Computed values

Crystal & Space group & Theory & Plasma frequency [eV] & Rms Fermi velocity [×10⁵ m/s] & Resistivity times mean free path [×10⁻¹⁶ Ω m²] & Lowest plasma frequency [eV] & Highest plasma frequency [eV] & Resistivity times mean free path along best axis [×10⁻¹⁶ Ω m²] & measured \\
\hline
Sc$_6$Zn$_5$Ge & Cmmm & r²SCAN & 2.92 & 2.71 & 18.1 & 2.56 & 3.23 & 16.0 & - \\
HfZrMoZn & P4mm & r²SCAN & 4.75 & 4.26 & 9.93 & 3.97 & 5.09 & 8.72 & - \\
Zr$_2$Fe$_3$Co & P6$_3$/mmc & r²SCAN & 3.04 & 2.76 & 16.0 & 2.81 & 3.46 & 12.4 & - \\
BaNi$_2$As$_2$ & C2/c & r²SCAN & 2.80 & 2.93 & 20.0 & 2.50 & 3.28 & 14.1 & BaNi2As2 (I4/mmm): plasma energy 4.33 eV (single crystal, in the basal plane, 300 K, reflectance) \\
MgZn$_7$Ga$_{12}$ & R-3 & r²SCAN & 5.98 & 8.40 & 12.4 & 5.86 & 6.04 & 12.1 & - \\
LaCuZn$_4$ & P-6m2 & r²SCAN & 4.64 & 5.93 & 14.5 & 4.34 & 5.20 & 12.7 & - \\
SrZnSi2 & Cmcm & r²SCAN & 4.65 & 8.11 & 20.3 & 2.11 & 5.56 & 14.6 & - \\
TaNbSi2Sb2 & P4mm & r²SCAN & 2.35 & 4.80 & 45.4 & 2.30 & 2.38 & 42.8 & - \\